Computed values

- Y3ScCu4Si4 (C2/m): BEEF-vdW mean atomic volume 18.1 Å³ per atom
- palladium monotelluride (PdTe) (Cmcm, no. 63): BEEF-vdW mean atomic volume 24.2 Å³ per atom; vs lab value: PdTe (P63/mmc): volume = 21.17 Å³/atom (diffraction)
- Ti2WPt (Fm-3m), on the lattice of Ti2WCu: r²SCAN electron-phonon resistivity at 300 K 12.9 μΩ-cm
- SnZr₂S₂Se₄ (P3m1, no. 156): rVV10 Hill shear modulus 20.92 GPa, E_Hill 52.60 GPa, C11 108.8 GPa, C12 27.23 GPa, C13 13.51 GPa